DFT results

With PBEsol, we obtain for the (110) surface of orthorhombic ordered Sn$_{0.5}$Si$_{0.5}$O$_{2}$ (C222$_{1}$) (t$_{film}$ = 10.2 Å) an electron affinity χ of 5.83 eV.
With LDA, we obtain for TiMoCu2 (Pmn21) a D(E) averaged from about 0.2 eV below to about 0.2 eV above E$_{F}$ of 1.133 states/eV per atom.
With PBE+D3(BJ), we obtain for monoclinic arsenic(III) selenide (P2$_{1}$/c) a heat of formation of -0.09 eV atom⁻¹. In the lab, it shows a formation enthalpy of -85.9 kJ/mol, or -0.178 eV per atom (at 298 K, by fluorine combustion calorimetry).
With PBE, we obtain for ZrRuSi (P-62m) a heat of formation of -0.94 eV atom⁻¹.
Calculations on the (100) surface of monoclinic PtPdF$_{8}$ (C2) (t$_{film}$ = 13.5 Å) with PBE yield a work function of 8.62 eV.
Calculations on a (100) film of HfO2 (about 8 Å thick, with Se for the outermost O) with PBEsol yield an electron affinity χ of 4.89 eV.
Calculations on a 2D form of rhombohedral BiSbSeTe$_{2}$ (R3m) (2 ML) with PBE+D3(BJ) (remark: doubtful) yield an ionization potential of 4.98 eV.
Calculations on the (10$\bar{1}$1) surface of hexagonal titania (P6$_{2}$22) (t$_{film}$ = 7.8 Å) with PBE yield an electron affinity χ of 4.39 eV. Measurements on TiO2 (rutile, P42/mnm) find an electron affinity of 4 eV.
Calculations on a neutral vacancy on the B sublattice (next to 3 N) in trigonal B$_{3}$N$_{2}$P (P3m1) (supercell size: 24 atoms) with r2SCAN yield a D(E) averaged from about 0.4 eV below to about 0.4 eV above E$_{F}$ of 0.194 states/eV per atom.
With LDA, we obtain for a 2D form of monoclinic ordered W$_{0.5}$Mo$_{0.5}$SSe (Cm) (2 ML) (remark: doubtful) an ionization potential of 5.38 eV.
With PBE+D3(BJ), we obtain for antimony incorporated on the tellurium sublattice (Sb_Te) in WVS2Te2 (P-6m2, no. 187) (12.5% Sb) a D(E) averaged from about 0.4 eV below to about 0.4 eV above E$_{F}$ of 0.480 states/eV per atom, a spin polarization near the Fermi level of -2.97 %, a total magnetic moment per cell of 0.542 μ_B and a max. atomic spin moment m$_{s}$ of 0.376 μ_B.
With SevenNet-l3i5 (machine-learned potential), we obtain for Si substituting for Ga (site 2 of 3) in rhombohedral Ga$_{5}$AlN$_{5}$P (R3) (substitution level 1/10) a substitution energy of -0.39 eV.
Calculations on diamond cubic elemental silicon with PET-MAD-S 1.6 (machine-learned potential) yield a G$_{H}$ of 56.00 GPa, a Hill-averaged Young's modulus of 138.2 GPa, an elastic modulus C$_{11}$ of 141.3 GPa, an elastic modulus C$_{12}$ of 59.34 GPa, an elastic modulus C$_{44}$ of 69.01 GPa and a Poisson's ratio (Hill) of 0.234. As measured, it has a shear modulus of 66.6 GPa (isotropic aggregate from single-crystal elastic data), a Young's modulus of 160 GPa (roughly), a C11 of 166 GPa (diamond, single crystal, pure), a C12 of 64 GPa (cubic, single crystal, 298 K), a C44 of 79.5 GPa (cubic, single crystal, 298 K, picosecond acoustics) and a Poisson's ratio of 0.28 (diamond cubic, 300 K, (100) orientation).
Calculations on the (10-10) surface of wurtzite CdS (P63mc) (14.5 Å film) with PBE yield a surface energy of 0.32 J m-2.
With r2SCAN, we obtain for the (110) surface of orthorhombic TiTaSi$_{4}$ (F222) (t$_{film}$ = 4.1 Å) a surface energy of 2.06 J m-2.
With PBEsol, we obtain for Sb4Se3Te3 (P-1) a lattice parameter a of 4.147 Å, a lattice parameter b of 7.188 Å, a unit-cell parameter c of 9.963 Å, a density of 6.369 g/cc, a ⟨d$_{NN}$⟩ of 2.885 Å and a shortest interatomic contact of 2.790 Å.